Task: estimate the PBE+D3(BJ) result for PbVCSn (space group Pmm2) (remark: doubtful).
Answer: average band velocity magnitude at EF 3.047 10⁵ m/s

Q: What does DFT-LDA give for PbCdTe2 (space group R-3m) (-0.75% biaxial strain in the (0001) plane)?
A: The average band velocity magnitude at EF is 5.236 10⁵ m/s, the total energy per atom referenced to zero strain is 0.845 meV/atom and the ⟨σ∥⟩ (tension positive) is -0.555 GPa.

Task: estimate the DFT (PBEsol) result for AlGaNAs (space group Pmm2).
Answer: average band velocity magnitude at EF 4.498 10⁵ m/s

Task: estimate the WC result for ordered In0.5Ga0.5P0.5Sb0.5 (space group P3m1) (remark: doubtful).
Answer: average band velocity magnitude at EF 3.653 10⁵ m/s

When MnTe (P63/mmc) is measured, the ordered moment is 5 μB (NiAs type, for Mn).
Q: What does PW91 give for MnTe (space group P63/mmc)?
A: The average band velocity magnitude at EF is 3.288 10⁵ m/s and the largest local magnetic moment (spin contribution) is 3.814 μB.

Task: estimate the DFT (PBE) result for InTlMg2 (space group F-43m) (remark: doubtful).
Answer: average band velocity magnitude at EF 9.707 10⁵ m/s

Q: What does DFT-LDA give for Al2Cu (space group I4/mmm) (remark: doubtful)?
A: The average band velocity magnitude at EF is 10.38 10⁵ m/s.

Q: What does LAK give for delafossite CoPdO2 (+2% biaxial strain in the (0001) plane)?
A: The average band velocity magnitude at EF is 5.629 10⁵ m/s, the total energy per atom referenced to zero strain is 9.189 meV/atom and the ⟨σ∥⟩ (tension positive) is 6.907 GPa.

Q: What does DFT-LDA give for TeSe3 (space group P4/mmm) (-0.8% uniaxial strain along [001])?
A: The average band velocity magnitude at EF is 13.01 10⁵ m/s, the total energy per atom referenced to zero strain is 0.889 meV/atom and the tension-positive uniaxial stress is -1.230 GPa.

Task: estimate the DFT (PBEsol) result for ordered MnS0.5Se0.5 (space group P3m1) (+1.6% biaxial strain in the (10-10) plane, other dimensions held) (remark: not the ground state).
Answer: average band velocity magnitude at EF 1.632 10⁵ m/s, largest local magnetic moment (spin contribution) 4.255 μB, total energy per atom referenced to zero strain 2.622 meV/atom and ⟨σ∥⟩ (tension positive) 1.660 GPa

Q: What does DFT (PBEsol) give for AgCd2Sr (space group P4/mmm) (on the lattice of SrIn2Ag)?
A: The average band velocity magnitude at EF is 5.669 10⁵ m/s.

Q: What does DFT (PBEsol) give for ZrMoN2 (space group P-6m2) (remark: doubtful)?
A: The average band velocity magnitude at EF is 2.654 10⁵ m/s.

Task: estimate the DFT (PBE) result for SnInAg2 (space group Cmmm) (+2% biaxial strain in the (010) plane, other dimensions held).
Answer: average band velocity magnitude at EF 10.56 10⁵ m/s, total energy per atom referenced to zero strain 2.945 meV/atom and ⟨σ∥⟩ (tension positive) 2.478 GPa

Task: estimate the DFT (PBEsol) result for WTaN2 (space group P4/mmm) (remark: doubtful).
Answer: average band velocity magnitude at EF 6.910 10⁵ m/s

Task: estimate the rVV10 result for L12 Cu3Ag (space group Pm-3m) (+1% biaxial strain in the (001) plane) (remark: doubtful).
Answer: average band velocity magnitude at EF 8.559 10⁵ m/s

Task: estimate the r2SCAN meta-GGA result for Au3Cu (space group Pm-3m).
Answer: average band velocity magnitude at EF 9.584 10⁵ m/s

Task: estimate the DFT (PBEsol) result for niccolite (NiAs) (remark: doubtful).
Answer: average band velocity magnitude at EF 5.440 10⁵ m/s

Q: What does WC give for ordered Zr0.5Ti0.5Si (space group Pmm2) (at 10 GPa) (remark: doubtful)?
A: The average band velocity magnitude at EF is 4.882 10⁵ m/s.

Q: What does DFT-LDA give for AlCuPt2 (space group P4/mmm) (+2.4% uniaxial strain along [001]) (remark: doubtful)?
A: The average band velocity magnitude at EF is 5.623 10⁵ m/s.

Task: estimate the PW91 result for CdSe (space group Fm-3m) (+2.4% uniaxial strain along [111]).
Answer: average band velocity magnitude at EF 4.214 10⁵ m/s, total energy per atom referenced to zero strain 2.785 meV/atom and tension-positive uniaxial stress 1.623 GPa

Q: What does DFT (PBEsol) give for SnAsGe2 (space group Pmm2)?
A: The average band velocity magnitude at EF is 9.606 10⁵ m/s.

Task: estimate the DFT-LDA result for In2NSb (space group P3m1) (on the lattice of In2NAs) (remark: doubtful).
Answer: average band velocity magnitude at EF 4.219 10⁵ m/s

Task: estimate the vdW-DF-cx result for ZnNb3 (space group Pmm2) (remark: doubtful).
Answer: average band velocity magnitude at EF 3.029 10⁵ m/s

Task: estimate the DFT (PBEsol) result for AuMg (space group Pm-3m) (on the lattice of LiAu) (remark: doubtful).
Answer: average band velocity magnitude at EF 13.90 10⁵ m/s

In experiments on Co2FeSi (Fm-3m), the ordered moment is 2.6 μB (L2_1 full Heusler, for Fe, 300 K, XMCD at L2).
Task: estimate the DFT-LDA result for L21 Co2FeSi.
Answer: average band velocity magnitude at EF 2.116 10⁵ m/s and largest local magnetic moment (spin contribution) 2.478 μB

Q: What does revPBE give for L12 Cu3Pt (remark: doubtful)?
A: The average band velocity magnitude at EF is 5.660 10⁵ m/s.

Task: estimate the r2SCAN meta-GGA result for CsCl-type PtHf (remark: doubtful).
Answer: average band velocity magnitude at EF 6.745 10⁵ m/s

Task: estimate the DFT (PBEsol) result for alpha-Co (space group P63/mmc) (+2% biaxial strain in the (0001) plane, other dimensions held) (remark: doubtful).
Answer: average band velocity magnitude at EF 3.376 10⁵ m/s and total energy per atom referenced to zero strain 13.78 meV/atom

Q: What does DFT (PBEsol) give for Te (space group C2/m)?
A: The average band velocity magnitude at EF is 6.380 10⁵ m/s.

Task: estimate the TPSS result for cubic ReO3 (+0.5% biaxial strain in the (110) plane).
Answer: average band velocity magnitude at EF 8.435 10⁵ m/s, total energy per atom referenced to zero strain 0.800 meV/atom and ⟨σ∥⟩ (tension positive) 2.182 GPa

Task: estimate the r²SCAN+D3(BJ) result for AsTe (space group P63/mmc) (started as wurtzite).
Answer: average band velocity magnitude at EF 6.021 10⁵ m/s and total energy with respect to the NaCl-type structure 239.8 meV/atom

Task: estimate the DFT (PBEsol) result for alpha-Mg (remark: doubtful).
Answer: average band velocity magnitude at EF 10.37 10⁵ m/s